Simulation summary

DD-PBE0+SOC predicts that InGaAlP3 (C2221) (on the lattice of InGaAlAs3) has a theoretical direct band gap of 1.532 eV.
DD-PBE0+SOC gives Au2CdSiS4 (Pmn21) (on the lattice of Au2ZnSiS4) a theoretical direct band gap of 2.534 eV.
HSE12 gives Ag2HgGeSe3Te (Cm) (at 1 GPa) a theoretical direct band gap of 0.785 eV.
r²SCAN+D3(BJ) gives NO₂TiY (I2₁2₁2₁) a theoretical direct band gap of 1.973 eV.
evGW@r²SCAN predicts that CaCd₂Ga₂N₄ (Cm) (at the lattice parameters of CaMg₂Ga₂N₄) has a theoretical direct band gap of 1.653 eV.
HSE gives K2NiF4-type barium orthoplumbate a theoretical direct band gap of 3.106 eV.
Experiment gives PbS (rocksalt, Fm-3m) a smallest direct gap of 0.41 eV (300 K). HSE predicts that PbS (R3m) has a theoretical direct band gap of 2.432 eV.
HSE gives ordered BeHg₀.₅Zn₁.₅O₃ (P3m1) a theoretical direct band gap of 1.195 eV and a hole effective mass (harmonic mean over directions) of 1.005 m0.
DFT-LDA predicts that Cd5SSeTe3 (R3m) (-1.6% uniaxial strain along [0001]) (remark: doubtful: the gap is so narrow that the bands may be crossed or inverted) has a theoretical direct band gap of 0.115 eV.
mTASK predicts that ordered Sn₀.₂₅Si₀.₇₅ (R3m) has a theoretical direct band gap of 1.007 eV.
HSE predicts that Mg2Cd2ZnSe5 (Imm2) has a theoretical direct band gap of 2.276 eV, a hole effective mass (harmonic mean over directions) of 0.661 m0, a G_VRH of 18.62 GPa, an E_Hill of 49.83 GPa, a Poisson's ratio ν_H in the Hill approximation of 0.338 and an isotropic aggregate V_P of 4.085 km/s.
SCAN+rVV10 gives InSSeY (R3m) a theoretical direct band gap of 2.426 eV.
Experiment gives unstrained CdS (cubic, F-43m) a band gap of 2.5 eV (direct). r²SCAN0 gives zinc-blende cadmium sulphide (+3% shear, axes [110] and [001]) a theoretical direct band gap of 2.970 eV.
DD-r²SCANH gives BeAg2SiS4 (I-4) (on the lattice of BeAg2GeS4) a theoretical direct band gap of 3.888 eV.
PBEsol+D3 predicts that KLi2As (Pmmn) has a theoretical direct band gap of 0.852 eV.
GW (G0W0 from PBEsol) gives ordered Cs₁.₅Li₁.₅Sb (R3̄m) a theoretical direct band gap of 2.234 eV.
MS-B86bl gives K2ZrWO6 (Fm-3m) a theoretical direct band gap of 2.082 eV.
r²SCAN predicts that SnSi4O9 (C2) has a theoretical direct band gap of 3.779 eV.
Experimentally, SiO2 (P42/mnm) has an optical gap of 8.75 eV (single crystal, 290 K, optical absorption threshold). DD-r²SCANH predicts that silicon dioxide (P2₁/c) has a theoretical direct band gap of 10.46 eV.
GW (G0W0 from r²SCAN) gives ordered Ge₀.₅Si₂.₅N₄ (F4̄3m) (P = 6 GPa) a theoretical direct band gap of 5.256 eV.
r²SCAN50 predicts that cadmium hafnate (R3̄) (+0.8% (101̄0) biaxial strain) has a theoretical direct band gap of 8.019 eV.
HSEsol predicts that Al₃As₃Ga₄Sb₄ (R3m) (at the lattice parameters of Ga₄Al₃P₃Sb₄) has a theoretical direct band gap of 0.404 eV.
HISS gives Cu₃Ga₂O₆Sc (P3̄m1) (at the lattice parameters of ScCu₃In₂O₆) a theoretical direct band gap of 3.521 eV.
r²SCAN predicts that HfMgO₆Sc₂ (R3̄) has a theoretical direct band gap of 5.271 eV.
HSE predicts that chalcopyrite GeSb₂Zn has a theoretical direct band gap of 0.480 eV.
GGA-PBEsol predicts that ordered PbHf₀.₅Ti₀.₅O₃ (Imm2) has a theoretical direct band gap of 1.881 eV.
HSE06+D3(BJ) gives ordered ScOI₀.₇₅Br₀.₂₅ (Cm) a theoretical direct band gap of 3.392 eV.
HSE predicts that MgSr₄Te₅ (I4/mmm) has a theoretical direct band gap of 2.279 eV.
HSE gives PbSnTe2 (R3m) (-1.2% uniaxial strain along [1-100]) a theoretical direct band gap of 1.354 eV, a strain energy of 0.584 meV per atom and a uniaxial stress (+ tensile, − compressive) of -0.444 GPa.
GGA-PBEsol gives AlGaInN₃ (P6₃mc) a theoretical direct band gap of 0.913 eV.
HSE predicts that AgAsO₄Zn (Cmcm) has a theoretical direct band gap of 3.257 eV.
B3LYP gives ordered Mg₀.₇₅Cd₀.₂₅S₀.₂₅Te₀.₇₅ (R3m) (at the lattice parameters of Mg₃ZnSTe₃) a theoretical direct band gap of 2.917 eV.